DFT results

At the PBEsol level, the (10-11) surface of LiCo6Ge6 (P6/mmm) (7.5 Å film) shows a density of states within about 0.2 eV of the Fermi energy of 0.806 states/eV per atom.
According to r2SCAN+D3(BJ), the (010) surface of MgZn4O5 (Immm) (6.4 Å film) has an electron affinity χ of 3.33 eV. When Zn0.8Mg0.2O (P63mc) is measured, the electron affinity is 3.7 eV (film, UPS and UV-vis Tauc gap).
At the r2SCAN+rVV10 level, a neutral vacancy on the oxygen sublattice (V_O) (site 5 of 8) in Cd4Sn5GeO16 (P-1) (26-site supercell, all Δμ = 0 relative to the elemental phases) (remark: doubtful: it includes the strain energy of another functional's geometry) shows a defect formation energy of 3.19 eV.
According to MACE-MPA-0+D3(BJ) (machine-learned potential), Ca2BiPO6 (Cmc2_1) has a formation energy of -2.76 eV/atom.